Computed values

GaS (R3m, No. 160) was studied in LDA, where its calculated band-gap energy equals 1.29 eV. Experimentally, GaS (3-layer polytype, R3m) has a band gap of 2.53 eV (nanostructure, optical).
Within PBEsol, Nb$_4$FeSi (P4/mcc, No. 124) is found to have an atomic volume of 15.8 Å³/atom.